crystal & space group & case & theory & result & measured \\
\hline
K2AgRhBr6 & P-3m1 & - & hybrid DFT (HSE06) & computed lowest direct bandgap 2.35 eV; computed Eg^SOC 2.25 eV & - \\
MgZn2N2 & P-3m1 & - & Boltzmann equation in r²SCAN & off-diagonal share of the lattice thermal conductivity at 300 K from r2SCAN Boltzmann transport 13.98 %; κL,max/κL,min (r2SCAN, 300 K) 1.05; smallest principal value of the lattice thermal conductivity tensor at 300 K calculated with the r²SCAN functional 3.60 W m⁻¹ K⁻¹; mean phonon Γ/ω (r2SCAN, 300 K) 7.9 %; r2SCAN BTE lattice thermal conductivity at 300 K, averaged over x, y and z 3.66 W m⁻¹ K⁻¹ & - \\
La₃Bi₂Te & Immm & - & r²SCAN, for the best-conducting or the mean polarisation & lowest plasmon excitation energy (polarization-averaged or polarized along the best-conducting direction) 0.95 eV & - \\
PbAl2S4 & I422 & - & a fit to the RPA's screening (on r²SCAN's bands) & screening parameter μ 1.20 Å⁻¹ & - \\
ordered Mg₀.₂₅Zn₀.₇₅Se & P4̄3m & - & Boltzmann equation in the hybrid HSE06 & relative coherence contribution to the lattice thermal conductivity at 300 K (BTE, HSE06) 2.00 %; ratio of κL along the most conductive direction to that along the least conductive at 300 K (Boltzmann transport, HSE06) 1.00; HSE06-BTE phonon thermal conductivity at 300 K, minimised over all directions 13.05 W m⁻¹ K⁻¹; HSE06-BTE average phonon linewidth normalized by frequency at 300 K 0.80 %; Tr(κph)/3 at 300 K at the HSE06 level 13.0 W m⁻¹ K⁻¹ & - \\
Ga2SbAs & I-42d & - & HSE06+D3 & ε(0) 13.5 & - \\
CaAl₂O₄ & P2₁/c & - & DFT (PBEsol) & atomic volume 12.4 Å^3/atom & volume = 12.76 Å³/atom (diffraction) \\
SbS2 & P21 & - & AMSET without the carriers' screening of phonons (r²SCAN's bands fitted to HSE06's, with spin-orbit coupling) & relative contribution of polar optical phonons to electron scattering in the pure crystal at 600 K 96 %; ratio of the maximum n-type power factor along the best axis to the worst-axis power factor at the same carrier concentration (AMSET, 600 K) 11.9; n-type PF_max at 600 K (AMSET, best axis) 37.5 μW/(cm K²); electrical conductivity σ calculated with AMSET for 10¹⁹ cm⁻³ electron doping at 600 K 23 S/cm; μe (n = 10¹⁹ cm⁻³, 600 K, AMSET) 15 cm² V⁻¹ s⁻¹ & - \\
CaGeO3 & P-1 & - & DFT (r2SCAN) & K0 74 GPa & bulk modulus = 82 GPa (wollastonite) \\
CdSiBi₂ & I4̄2d & - & hybrid DFT (HSE06) & computed bandgap energy 0.00 eV & - \\
Ba₂SrTi₂O₇ & Fmm2 & - & r²SCAN, harmonic & lowest Γ-point optical phonon frequency (r2SCAN, negative if imaginary) 75 cm⁻¹; highest q = 0 phonon frequency from the analytic part of the r2SCAN dynamical matrix 697 cm⁻¹; lowest r2SCAN vibrational frequency among modes that double the unit cell (negative for an imaginary mode) 38 cm⁻¹; largest imaginary phonon frequency (r2SCAN, given as negative, 0 if none) 0 cm⁻¹; r²SCAN maximum phonon frequency ω_max 791 cm⁻¹; avg. phonon freq. (DFT, r2SCAN) 297 cm⁻¹ & - \\
Y3ScS6 & P21/m & (10-2) surface & r²SCAN+rVV10 & surface energy γ 0.86 J m-2 & - \\
La₂PtO₄ & Cmce & - & HSE06 with independent particles & electronic dielectric constant ε∞ (HSE06, IPA) 5.04; optical absorption coefficient at 193 nm (HSE06 bands) 55.45 per μm & - \\
SrNi₂Ir₃ & P6/mmm & wavelength: 633, thickness: 10 & PBEsol, from the optical spectrum & free-carrier plasma frequency ωp 4.72 eV & - \\
Mo4Ni3 & P6/mmm & - & DFT (r2SCAN) & spin polarization of the current (negative for minority spin) -6 %; lowest plasma frequency ωp along any direction 4.43 eV; largest principal plasma frequency 5.61 eV; ρλ product 8.9 10⁻¹⁶ Ω m²; best-axis ρλ product 7.3 10⁻¹⁶ Ω m²; resistivity–mean free path product along the least favorable axis 9.9 10⁻¹⁶ Ω m² & - \\
(101̄0)-oriented δ-AuSn surface & P6₃/mmc & - & DFT (r2SCAN) & surface energy γ 0.63 J m-2 & - \\
Y3N2 & R-3m & - & DFT (r2SCAN) & formation enthalpy -1.54 eV/atom & - \\
NiNb2O6 & P42/mnm & - & DFT (r2SCAN) & maximum phonon frequency ω_max at the Gamma point (no NAC) 851 cm⁻¹ & NiNb2O6 (columbite, orthorhombic, Pbcn): highest zone-centre phonon = 882 cm⁻¹ (powder, 300 K, micro-Raman) \\
Cd5TeS4 & I-4 & temperature: 600, bands: hse06, carriers: electrons, doping: 19 & r²SCAN's bands fitted to HSE06's (with spin-orbit coupling) & HSE06+SOC band gap of the bands used 1.79 eV & - \\
ZnFe₂V₃O₁₁ & P1̄ & - & r²SCAN+U & computed lowest direct bandgap 0.70 eV & - \\
Ni₂MnSi & Fm3̄m & - & DFT (r2SCAN) & maximum atomic magnetic moment μ_max 3.58 μ_B; magnetization 1.10 T; unsigned degree of spin polarisation at EF 23 %; magnetic energy difference ΔE = E_other − EFM (lowest-energy other order) 72 meV per magnetic atom & - \\
Ag₂CdGeS₄ & Pmn2₁ & temperature: 600, bands: hse06, carriers: electrons, doping: 19 & AMSET without the carriers' screening of phonons (r²SCAN's bands fitted to HSE06's, with spin-orbit coupling) & AMSET-calculated electron mobility μe at 600 K 80 cm² V⁻¹ s⁻¹; electron drift mobility along the second-best axis at T = 600 K from AMSET 80 cm² V⁻¹ s⁻¹; relative contribution of polar optical phonons to electron scattering in the pure crystal at 600 K 93 %; polar optical phonon scattering rate of electrons in the pure crystal at 600 K 95.2 per ps; μe (n = 10¹⁹ cm⁻³, 600 K, AMSET) 63 cm² V⁻¹ s⁻¹; electrical conductivity σ calculated with AMSET for 10¹⁹ cm⁻³ electron doping at 600 K 101 S/cm & - \\
Ta₂ZnGa₂Al₃ & P4̄m2 & - & HSE06, intrinsic part, bands filled at 300 K & HSE06 SHC -298 ħ/e S/cm; collinear spin Hall conductivity from HSE06 with spins parallel to the spin current 70 ħ/e S/cm & - \\
SrSc₂F₈ & C2/m & - & DFT (r2SCAN) & phononic thermal conductivity κph parallel to the crystallographic a axis at 300 K from the BTE at the r2SCAN level 3.38 W m⁻¹ K⁻¹; lattice thermal conductivity along the b axis at 300 K (BTE, r2SCAN) 2.69 W m⁻¹ K⁻¹; c-axis lattice thermal conductivity at 300 K from the Boltzmann transport equation with r2SCAN 3.47 W m⁻¹ K⁻¹; Λ at κ_cum/κL = 0.5 (r2SCAN phonon BTE, 300 K) 4.3 nm; isotopically pure average lattice thermal conductivity at 300 K (r2SCAN, BTE) 3.11 W m⁻¹ K⁻¹; four-phonon scattering fraction for heat-carrying modes at 300 K from the Boltzmann transport equation with r2SCAN 10.0 % & - \\